Computed values

[DFT-r2SCAN] alpha-Ti in P63/mmc, +1.2% biaxial strain in the (10-10) plane: volume = 17.5 Å³ per atom [observed: unstrained Ti (P63/mmc): volume = 17.64 Å³/atom (diffraction)]
[HSE06+D3(BJ)] Sn2TeSe6 in No. 162: formation energy = -0.28 eV per atom
[DFT-r2SCAN] Cd3Sc3Sb3SeS2 in Cm: mean electron effective mass = 0.23 electron masses
[DFT-r2SCAN] InK2CsCl6 in No. 146, (0001) in-plane biaxial strain of +1%: static dielectric constant = 5.7
[DFT-PBEsol] AlInTe2 in No. 140: bulk modulus = 29 GPa
[r2SCAN+rVV10] Cu3Ag2Ir in No. 10: volume = 13.6 Å³ per atom
[DFT-PBEsol] W3ZrGe2 in No. 107: lowest optical phonon at the zone centre (negative if imaginary) = 95.38 cm⁻¹
[PBEsol+D3(BJ)] Ga2CuAsS2 in No. 119, -1% axial strain in the [100] direction: volume = 19.4 Å³ per atom
[HISS] hexagonal yttrium disilicide, +3.6% strain along the [1-100] axis, no transverse cell relaxation (remark: doubtful): energy relative to the unstrained cell = 5.615 meV/atom
[DFT-r2SCAN] NaCl-type indium monotelluride, -1% axial strain in the [111] direction: lattice constant a = 6.223 Å, density = 6.683 g/cm³, mean distance to the nearest neighbour = 3.111 Å, shortest distance from In to its first shell of neighbours = 3.111 Å, longest distance from In to its first shell of neighbours = 3.111 Å, mean transverse strain = 0.352 % [observed: InTe (NaCl type, Fm-3m): a = 6.154 Å (metastable, retained from high pressure, X-ray powder diffraction); unstrained InTe (I4/mcm): density = 6.29 g/cm³ (298 K)]
[DFT-r2SCAN] AlBiPAs in No. 115: lowest optical phonon at the zone centre (negative if imaginary) = -77.82 cm⁻¹
[DFT-HSE06] Ir2Nb3V3 in No. 155 (remark: doubtful: it includes the strain energy of another functional's geometry): formation energy = -0.54 eV per atom